Ti5Ru [Cmmm, #65] by PBEsol -> DOS within ~0.2 eV of EF 1.274 states/eV per atom, G_VRH 61.04 GPa, VRH Young's modulus 160.0 GPa, ν_VRH 0.310, longitudinal acoustic velocity (polycrystalline average) 6.092 km s⁻¹, shear sound speed (polycrystalline) 3.195 km s⁻¹
2H-CuAlO2 [P63/mmc], -3.6% biaxial strain in the (11-20) plane, other dimensions held by PBEsol -> frequency of the lowest Γ-point optical mode (negative values denote imaginary frequencies) 39.89 cm^-1, mean electronic dielectric constant ε∞ 5.858, static refractive index n(0) averaged over directions 2.420; vs observed: unstrained CuAlO2 (R-3m): electronic permittivity = 3.6 (single crystal, along c, refractive index from interference fringes)
YSeO [Cmce, #64] by r2SCAN -> mh* (harmonic average over directions) 0.399 m_e
sphalerite-type CdSe, uniaxial strain ε = +3% along [110] by PBE0 -> calculated band-gap energy 2.04 eV; vs observed: unstrained CdSe (zincblende, F-43m): band gap = 1.7 eV (300 K)
Ta2VCN2 [Ama2, #40] by r2SCAN+rVV10 -> ΔHf -0.96 eV atom⁻¹
Sr2Au [I4/mcm, #140] by PET-MAD-S 1.6 (machine-learned potential) -> ΔHf -0.55 eV atom⁻¹
Mg6SiAl [P4/mmm, #123] by r2SCAN+SOC (remark: doubtful: the k-mesh, or the interpolation on it, may be too coarse) -> DOS within ~0.2 eV of EF 0.380 states/eV per atom
PbGe8Si3 [P3m1] by MACE-MPA-0 (machine-learned potential) (remark: without LO-TO splitting) -> highest-frequency Γ mode without LO–TO splitting 349 cm^-1
Ga2AlN3 [P3m1], +1.5% uniaxial strain along [0001] by HSE06 -> calculated minimum vertical band gap 3.500 eV; vs observed: Ga2AlN3 (alloy, P63mc): band gap = 4.09 eV (film, photoluminescence peak)
BaSr3Ca2O6 [C2/m, #12] by r2SCAN -> mean electronic dielectric constant ε∞ 3.608, static refractive index n(0) averaged over directions 1.899
Ca4PAsBr2 [P2/m, #10] by r2SCAN+SOC -> average volume per atom 27.7 Å^3/atom
Au2SbSn [Pm, #6] by MACE-MPA-0 (machine-learned potential) (remark: without LO-TO splitting) -> highest-frequency Γ mode without LO–TO splitting 116 cm^-1